Simulation summary

Hf2 O9 Sn1 Sr3 (P4/mmm)
functional: PBEsol
volume: 13.6 Å³ per atom

ZB GaAs, (001)-plane biaxial strain: -1.6%
functional: Tersoff (force field)
volume: 22.1 Å³ per atom
experiment: unstrained GaAs (F-43m): volume 22.59 Å³/atom (diffraction)

polar orthorhombic ZrO2, [001] axis strained by +1.6%, remaining dimensions unchanged
functional: PBE
calculated smallest direct gap: 3.908 eV
experiment: unstrained ZrO2 (monoclinic, P21/c): smallest direct gap 5.3 eV (electron energy loss spectroscopy)

wurtzite AlAs (P6_3mc), (10-10)-plane biaxial strain: +1.2%
functional: r2SCAN
volume: 23.3 Å³ per atom
experiment: unstrained AlAs (F-43m): volume 22.67 Å³/atom (diffraction)